First-principles data

Q: What does DFT-LDA give for LuRhAu2 in P4/mmm (on the lattice of ScRhAu2)?
A: The theoretical energy gap is 0.0 eV.

Q: What does HSE give for CaPdGa2Sn in I4mm (cell parameters taken from CaPdGa2Ge)?
A: The theoretical energy gap is 0.0 eV.

Task: estimate the HSE result for ScInN2 in R-3m (at 10 GPa).
Answer: theoretical energy gap 3.1 eV

Q: What does HISS give for Pb2SeTe in P3m1 (at p = 0.5 GPa)?
A: The theoretical energy gap is 1.3 eV.
Experimentally, PbSe0.5Te0.5 (alloy, Fm-3m) at ambient pressure has a band gap of 0.3 eV (300 K, optical gap).

Q: What does r²SCAN give for SrTe in P6_3/mmc (-2.4% [11-20] uniaxial strain)?
A: The theoretical energy gap is 2.1 eV.
In the lab, unstrained SrTe (Fm-3m) shows a smallest direct gap of 3.6 eV (optical spectroscopy).

Q: What does HSE give for B4NP2As in R3m?
A: The theoretical energy gap is 0.9 eV.

Q: What does HISS give for V5Mo in P-3m1 ((0001) in-plane biaxial strain of -1.2%) (remark: doubtful: it relaxed to a cell whose proportions differ from the given one's by over 8%)?
A: The theoretical energy gap is 0.0 eV.

Task: estimate the HISS result for HfMoGe in Pnma ((010) in-plane biaxial strain of +0.5%).
Answer: theoretical energy gap 0.0 eV